Computed values

C10H9ClN2O (P-1, #2)
functional: r2SCAN+D4
computed smallest direct gap: 3.337 eV

Al2 As3 B4 P1 Sb2 (Cm, #8), uniaxial [010] strain of +3%, laterally clamped
functional: HSE
computed smallest direct gap: 0.994 eV
hole mass (harmonic mean over directions): 0.260 m_e
energy relative to the unstrained cell: 9.844 meV/atom
uniaxial stress, positive in tension: 5.742 GPa

monoclinic aluminum orthoniobate
functional: evGW0@PBEsol
computed smallest direct gap: 6.473 eV

Lu1 O3 Y1 (Pnma, #62), +3% (100) biaxial strain
functional: PBE0
computed smallest direct gap: 6.360 eV

RbCdInCl6 (P312)
functional: HSE
computed smallest direct gap: 5.115 eV

Ag1 Cd1 S2 Tl1 (P2/c, #13)
functional: GW (G₀W₀@r2SCAN)
computed smallest direct gap: 2.589 eV

C14H16As2S6 (P-1, #2), external pressure of 4 GPa
functional: r2SCAN+D3(BJ)
remark: doubtful
computed smallest direct gap: 0.800 eV

ordered Ga0.6Al0.4P0.4Sb0.6 (I-4m2, #119), +1.5% shear deformation between [110] and [001]
functional: r²SCAN
computed smallest direct gap: 0.545 eV

neon (Ne) (Im-3m, #229), external pressure of 2 GPa
functional: optB86b-vdW
computed smallest direct gap: 12.44 eV
experimental value: Ne (Fm-3m) at ambient pressure: optical gap 17.36 eV (n=1 exciton in VUV absorption)

diantimony tritelluride (Sb2Te3) (P-3m1, #164), uniaxial [1-100] strain of +3%, laterally clamped
functional: M05-2X
computed smallest direct gap: 2.538 eV

ordered CdSe0.25S0.75 (Cmmm, #65)
functional: HSE
computed smallest direct gap: 0.822 eV

O1 S2 Sc6 Se6 (Imm2, #44)
functional: HSE
computed smallest direct gap: 3.385 eV